Computed values

Crystal	Symmetry	Case	Functional	Atomic volume [A^3/atom]	lab value
SnO<sub>2</sub>	#72	-	LDA	17	SnO2 (P42/mnm): volume = 11.97 Å³/atom (diffraction)
BeGeAs2	I-42d	-	PBEsol	20	-
Al<sub>3</sub>Ga<sub>4</sub>As<sub>7</sub>	#160	-	PET-OMAD-S (machine-learned potential)	23	-
AgLa2Y	P4mm	-	r2SCAN	31	-
NaGaGeO4	I-4	-	PET-OMAD-S (machine-learned potential)	14	-
Ca2LaTaO6	R-3	-	r2SCAN	14	-
chalcopyrite InAgS<sub>2</sub>	#122	-	PBEsol	24	volume = 24.16 Å³/atom (diffraction)
HfTeSe	#12	at 2 GPa	LDA	25	-